Computed values

Compound & Symmetry & Method & Result & experiment \\
\hline
tetragonal CN$_4$Ti$_5$ & No. 139 & DFT (PBEsol) & elastic constant C$_{33}$ 627.5 GPa; elastic constant C$_{44}$ 184.1 GPa; Poisson's ratio ν$_H$ in the Hill approximation 0.215; longitudinal wave velocity of the polycrystalline aggregate 10.26 km/s; aggregate shear-wave velocity V$_S$ 6.185 km/s; Debye characteristic temperature from elastic data 964.8 K & CN4Ti5 (alloy, Fm-3m): Poisson's ratio 0.212 (298 K, sound velocity) \\
tetragonal Mg$_2$RhZr & No. 139 & DFT (PBEsol) & elastic constant C$_{33}$ 109.9 GPa; elastic constant C$_{44}$ 54.99 GPa; Poisson's ratio ν$_H$ in the Hill approximation 0.265; longitudinal wave velocity of the polycrystalline aggregate 5.120 km/s; aggregate shear-wave velocity V$_S$ 2.895 km/s; Debye characteristic temperature from elastic data 358.8 K & - \\
Ta4SnC2As & P-6m2 & DFT (PBEsol) & elastic constant C$_{33}$ 316.0 GPa; elastic constant C$_{44}$ 129.7 GPa; Poisson's ratio ν$_H$ in the Hill approximation 0.293; longitudinal wave velocity of the polycrystalline aggregate 5.003 km/s; aggregate shear-wave velocity V$_S$ 2.706 km/s; Debye characteristic temperature from elastic data 367.1 K & - \\
rhombohedral AsBiSe$_3$ & No. 160 & vdW-DF-C09 & elastic constant C$_{33}$ 48.26 GPa; elastic constant C$_{44}$ 32.42 GPa; Poisson's ratio ν$_H$ in the Hill approximation 0.239 & - \\
tetragonal AuHfIn & No. 139 & DFT (PBEsol) & elastic constant C$_{33}$ 159.5 GPa; elastic constant C$_{44}$ 33.29 GPa; Poisson's ratio ν$_H$ in the Hill approximation 0.336; longitudinal wave velocity of the polycrystalline aggregate 3.452 km/s; aggregate shear-wave velocity V$_S$ 1.716 km/s; Debye characteristic temperature from elastic data 206.8 K & - \\
rhombohedral Al$_2$Mo$_3$Ti$_3$ & No. 155 & DFT (PBEsol) & elastic constant C$_{33}$ 264.3 GPa; elastic constant C$_{44}$ 65.79 GPa; Poisson's ratio ν$_H$ in the Hill approximation 0.342; longitudinal wave velocity of the polycrystalline aggregate 6.189 km/s; aggregate shear-wave velocity V$_S$ 3.033 km/s; Debye characteristic temperature from elastic data 407.9 K & - \\
YAu2In & P63/mmc & DFT (PBEsol) & elastic constant C$_{33}$ 174.4 GPa; elastic constant C$_{44}$ 36.67 GPa; Poisson's ratio ν$_H$ in the Hill approximation 0.339; longitudinal wave velocity of the polycrystalline aggregate 3.693 km/s; aggregate shear-wave velocity V$_S$ 1.822 km/s; Debye characteristic temperature from elastic data 220.2 K & - \\
tetragonal Ga$_2$NiRhSr & No. 119 & DFT (PBEsol) & elastic constant C$_{33}$ 105.4 GPa; elastic constant C$_{44}$ 46.47 GPa; Poisson's ratio ν$_H$ in the Hill approximation 0.281; longitudinal wave velocity of the polycrystalline aggregate 4.347 km/s; aggregate shear-wave velocity V$_S$ 2.397 km/s; Debye characteristic temperature from elastic data 302.8 K & - \\